monoclinic In₂Ga₅P₄As₃ in Cm, Sn-for-Ga substitution (site 2 of 5), 1-in-10 replacement by r2SCAN => computed width of the largest electronic gap close to E_F 0.915 eV, computed E_gap (HOMO-LUMO) 0.000 eV
stannite-type copper zinc germanium sulfide, Mo-for-Zn substitution, 1-in-5 replacement by LDA (remark: doubtful: the moment doesn't fit the electron count, so bands are partly filled on this k-mesh) => computed width of the largest electronic gap close to E_F 0.245 eV, computed E_gap (HOMO-LUMO) 0.000 eV; vs experiment: undoped Cu2ZnGeS4 (stannite, I-42m): band gap = 2.25 eV (300 K, direct)
AgAlS2 in P3m1, Ta substituting for Ag, 1 in 9 by LDA (remark: doubtful: the moment doesn't fit the electron count, so bands are partly filled on this k-mesh) => computed width of the largest electronic gap close to E_F 0.914 eV, computed E_gap (HOMO-LUMO) 0.000 eV; vs experiment: undoped AgAlS2 (I-42d): band gap = 3.13 eV (single crystal, room-temperature gap)
trigonal Ga₃NPAs in P3m1, neutral As self-interstitial, 36-atom supercell by r2SCAN => computed width of the largest electronic gap close to E_F 0.268 eV, computed E_gap (HOMO-LUMO) 0.000 eV
rhombohedral ordered CdS₀.₈Se₀.₂ in R3̄m, neutral Cd vacancy (site 1 of 3), 30-atom supercell by r2SCAN => computed width of the largest electronic gap close to E_F 0.946 eV, computed E_gap (HOMO-LUMO) 0.000 eV
In2STe2 in Cm by LDA => computed width of the largest electronic gap close to E_F 0.954 eV, computed E_gap (HOMO-LUMO) 0.954 eV
ZrS2I2, sheet by PBEsol => computed width of the largest electronic gap close to E_F 1.460 eV, computed E_gap (HOMO-LUMO) 1.460 eV
monoclinic TaOCl₂Br in C2/m, neutral Ta vacancy, 30-atom supercell by DD-r2SCANH => computed width of the largest electronic gap close to E_F 2.139 eV, computed E_gap (HOMO-LUMO) 1.099 eV, total spin moment per cell 1 μ_B, max. atomic spin moment m_s 0.271 μ_B
monoclinic ordered HfSe₁.₂₅Te₀.₇₅ in Pm, neutral Te self-interstitial, 24-atom supercell by N12-SX => computed width of the largest electronic gap close to E_F 0.585 eV, computed E_gap (HOMO-LUMO) 0.585 eV
15R-zinc sulfide by r2SCAN0 => computed width of the largest electronic gap close to E_F 4.496 eV, computed E_gap (HOMO-LUMO) 4.496 eV; vs experiment: ZnS (phase not stated): band gap = 3.8 eV (direct)
zincblende indium phosphide in F4̄3m, Lu-for-In substitution, 1-in-16 replacement by HSE06 => computed width of the largest electronic gap close to E_F 1.566 eV, computed E_gap (HOMO-LUMO) 1.566 eV; vs experiment: undoped InP (F-43m): band gap = 1.42 eV
rhombohedral SnSb₂Te₄ in R3̄m, Zn-for-Sn substitution, 1-in-4 replacement by HSE06 => computed width of the largest electronic gap close to E_F 0.483 eV, computed E_gap (HOMO-LUMO) 0.483 eV